Simulation summary

compound & symmetry & case & functional & V/N [Å³/atom] & expt. \\
\hline
Mo$_2$Ta$_2$C$_3$ & R3m & - & r2SCAN & 11.7 & - \\
AlN & - & -0.5% [0001] uniaxial strain & PBEsol+D3(BJ) & 10.3 & unstrained AlN (P63mc): volume 10.43 Å³/atom (diffraction) \\
Zn$_4$Te$_3$O & P$\bar{4}$3m & - & r2SCAN & 23.4 & - \\
ordered ZnS$_{0.25}$Se$_{0.25}$Te$_{0.5}$ & P3m1 & - & PBEsol+D3(BJ) & 23.5 & - \\
PbO$_2$ & C2/m & external pressure of 6 GPa & PBEsol & 12.7 & PbO2 (P42/mnm) at ambient pressure: volume 13.87 Å³/atom (diffraction) \\
IrMoGeSi & P4mm & - & r2SCAN & 14.0 & - \\
MgCsRbBrCl$_3$ & I4mm & biaxial ε$_∥$ = +2%, (001) plane & LAK & 31.9 & - \\
Ga$_4$C$_3$ & R$\bar{3}$m & - & PBEsol & 12.3 & - \\
CaRa$_3$O$_4$ & Cmmm & - & optPBE-vdW & 21.5 & - \\
Pb$_3$Ge$_4$S$_3$Se$_4$ & R3m & - & r2SCAN & 24.8 & - \\
Ru$_5$Ge & P2/m & - & r2SCAN & 13.8 & - \\
Hf3ZrO8 & P2/m & - & r2SCAN & 12.6 & - \\
CV$_2$ & P$\bar{3}$m1 & -2.4% [11$\bar{2}$0] uniaxial strain & MS-B86bl & 10.7 & unstrained CV2 (Pbcn): volume 10.99 Å³/atom (diffraction) \\
H$_3$F$_2$ & P1 & external pressure of 4.5 GPa & vdW-DF-cx & 8.0 & - \\
ordered Sc$_{0.5}$Al$_{0.5}$N & Pmmn & +1.5% [100] uniaxial strain & r2SCAN & 10.0 & - \\
MoCs$_2$O$_2$S$_2$ & C2/c & biaxial ε$_∥$ = -1.2%, (001) plane & vdW-DF & 29.3 & - \\